Computed values

- tetragonal calcium yttrium hydride (CaY3H5) (P4/nmm), NSP calculation: DFT (PBE) density 3.50 g/cm³, cohesive energy 3.44 eV/atom, states at Fermi level 0.43 per eV per atom
- monoclinic cesium thallium cadmium chloride (CsTlCdCl4) (P21/m): r2SCAN+rVV10 volume 31.9 Å³ per atom
- rhombohedral rubidium barium chromium oxide (Rb2BaCr2O8) (R-3m): r2SCAN+rVV10 shear modulus 20 GPa, Young's modulus 53 GPa
- Cu5Zn2O8 (Immm): r2SCAN meta-GGA volume 12.4 Å³ per atom
- RbZn4TlSb4 (I4): r2SCAN meta-GGA volume 26.8 Å³ per atom
- monoclinic manganese vanadium oxide (MnV5O6) (C2/m): PBE+U volume 10.7 Å³ per atom
- NdSmO3 (Cmc21), compare: mixture: LDA against the same mixture energy in LDA above the mixture of its competing phases 14 meV per atom
- CoTcO3 (R-3): r2SCAN meta-GGA density 6.48 g/cm³, energy above competing phases 39 meV/atom, cohesive energy 5.34 eV/atom
- La2MnCrO6 (C2/m): r2SCAN+U density 6.64 g/cm³, energy above competing phases 21 meV/atom
- monoclinic RbRu3O5N (P21/m): r2SCAN+rVV10 net magnetic moment 0.00 μB per atom
- ZrCl (R-3m): r2SCAN+rVV10 net magnetic moment 0.00 μB per atom
- Li3Ga(BO3)2 (P-1): the RPA on the volume (on PBEsol's orbitals) volume by the RPA 9.76 Å³ per atom [observed: volume = 9.46 Å³/atom (diffraction)]
- Ca3Lu4O9 (C2/m): r2SCAN meta-GGA bulk modulus 139 GPa
- Cu2ZnTcO6 (P-1): r2SCAN meta-GGA largest atomic moment 0.61 μB, magnetisation 0.00 T, lead of parallel spins over the best other order -7 meV per magnetic atom
- NiAs-type MgPo (P63/mmc): HSEsol net magnetic moment 0.00 μB per atom
- cubic copper(III) fluoride (CuF3) (Fd-3m): a study of an altermagnet's splitting in HSE06 (with r2SCAN's k-mesh correction) (remark: from a coarse k-mesh) mean altermagnetic splitting in HSE06 0.037 eV